Computed values

Measurements on ZrCo2 (Fd-3m) find a volume of 13.89 Å³/atom (diffraction).
Task: estimate the MACE-MPA-0 (machine-learned potential) result for cubic Laves phase ZrCo$_2$.
Answer: atomic volume 13.9 Å^3/atom

Q: What does GGA-PBEsol give for Ag2HgSnSSe3 in Cm?
A: The lattice parameter a is 8.330 Å, the lattice parameter b is 8.446 Å, the c-axis lattice parameter is 7.294 Å, the D$_{calc}$ is 6.319 g/cm3, the mean nearest-neighbour distance is 2.518 Å and the lattice parameter β (conventional cell) is 124.6 deg.